Computed values

* MoNi$_{2}$Al intermetallic (space group P4/mmm, No. 123): SCAN DOS within ~0.2 eV of E$_{F}$ 0.765 states/eV per atom, Fermi velocity averaged over the Fermi surface 3.707 10⁵ m/s
* lithium lanthanum aluminum oxide (Li$_{2}$LaAlO$_{4}$) (space group I$\bar{4}$2m, No. 121), +2.4% biaxial strain in (110), no Poisson relaxation: r²SCAN computed min. direct gap 5.272 eV
* barium niobium oxide (Ba$_{2}$Nb$_{2}$O$_{7}$) (space group C2/m, No. 12), +1.5% [010] uniaxial strain: r²SCAN V/N 20 Å³/atom
* NaCl-type cesium fluoride, +0.75% (001) biaxial strain: PET-MAD-S 1.6 (machine-learned potential) V/N 28 Å³/atom [measured: unstrained CsF (Fm-3m): volume = 27.11 Å³/atom (diffraction)]
* CuAl$_{5}$ intermetallic (space group I4/mcm, No. 140): GGA-PBEsol V/N 16 Å³/atom
* Zr$_{2}$VSe$_{3}$Te$_{3}$ (space group P3m1, No. 156): rVV10 bulk modulus K 32 GPa
* ZrHf$_{3}$CN$_{3}$ (space group Amm2, No. 38): r²SCAN mass density 11.83 g/cm3, average nearest-neighbor distance 2.265 Å, unit cell dimension a 3.233 Å, cell parameter along the b axis 9.138 Å, lattice parameter c 6.470 Å, ⟨d⟩ from the Hf site to its 6 NNs 2.279 Å
* Ta$_{2}$GeSi$_{3}$ (space group P4/nmm, No. 129): TM DOS within ~0.4 eV of E$_{F}$ 0.274 states/eV per atom
* copper bismuth sulfide (CuBiS$_{2}$) (space group I$\bar{4}$2d, No. 122): HSE mass density 5.655 g/cm3, average nearest-neighbor distance 2.448 Å, unit cell dimension a 5.793 Å, lattice parameter c 11.78 Å, ⟨d⟩ from the Bi site to its 4 NNs 2.709 Å [measured: CuBiS2 (emplectite, Pnma): density = 6.38 g/cm³]
* indium aluminum gallium phosphide (In$_{3}$Al$_{2}$GaP$_{6}$) (space group C2/m, No. 12): r²SCAN bulk modulus K 93 GPa
* SiSn (space group P6$_{3}$mc, No. 186), 1 GPa: PET-MAD-S 1.6+D3(BJ) (machine-learned potential) V/N 27 Å³/atom
* La2Zn3Hg3Si2 (space group C2): GGA-PBEsol V/N 20 Å³/atom
* MoNiAl2 (space group P4/mmm): MS2 DOS within ~0.2 eV of E$_{F}$ 0.361 states/eV per atom, Fermi velocity averaged over the Fermi surface 3.515 10⁵ m/s
* Ga2PN (space group P4/mmm), -1.2% biaxial strain in the (001) plane: rev-vdW-DF2 V/N 13 Å³/atom
* Cd$_{3}$HgS$_{2}$Se$_{2}$ (space group R3m, No. 160), +3% biaxial strain in (10$\bar{1}$0), no Poisson relaxation: r²SCAN lowest ω$_{opt}$(Γ) (< 0 if imaginary) 24.08 cm-1
* SnSi$_{8}$C (space group R3m, No. 160): GGA-PBEsol formation energy per atom 0.3 eV/atom